Calculated properties

Formula & Space group & Case & measured & Method & Remark & Result \\
\hline
ZrTaGe2 & Immm, #71 & - & - & WC & - & N(E) within ~0.2 eV of EF 0.458 states/eV per atom; mean magnitude of the group velocity on the Fermi surface 5.921 10⁵ m/s \\
SbInSeTe2 & R3m, #160 & lattice parameters set to SbGaSeTe2 values & - & PBE+D3(BJ) & - & N(E) within ~0.2 eV of EF 0.136 states/eV per atom \\
Sn2PbSi5 & Cmm2, #35 & under biaxial strain of -2% in the (001) plane & - & r²SCAN & - & N(E) within ~0.2 eV of EF 0.066 states/eV per atom; strain energy per atom 7.707 meV/atom; average in-plane stress (tensile positive) -2.465 GPa \\
Nb2SiS & Imm2, #44 & - & - & PBEsol & doubtful & N(E) within ~0.2 eV of EF 0.189 states/eV per atom \\
B1 vanadium(IV) carbide & - & - & - & LDA & - & N(E) within ~0.2 eV of EF 0.547 states/eV per atom; mean magnitude of the group velocity on the Fermi surface 4.786 10⁵ m/s \\
Pt2Ge & P63/mmc, #194 & - & - & SCAN & - & N(E) within ~0.2 eV of EF 0.477 states/eV per atom \\
TiSi (titanium monosilicide) & P63/mmc, #194 & - & - & PBE & doubtful & N(E) within ~0.2 eV of EF 0.484 states/eV per atom \\
CrNiAs & P-62m, #189 & biaxially strained by -3.6% in the (0001) plane, cell otherwise fixed & unstrained CrNiAs (P-62m): ordered moment = 1.25 μB (powder, for Cr, neutron diffraction) & LAK & - & N(E) within ~0.2 eV of EF 0.281 states/eV per atom; degree of spin polarisation around EF 1.03 %; maximum spin magnetic moment on a single atom 3.271 μB \\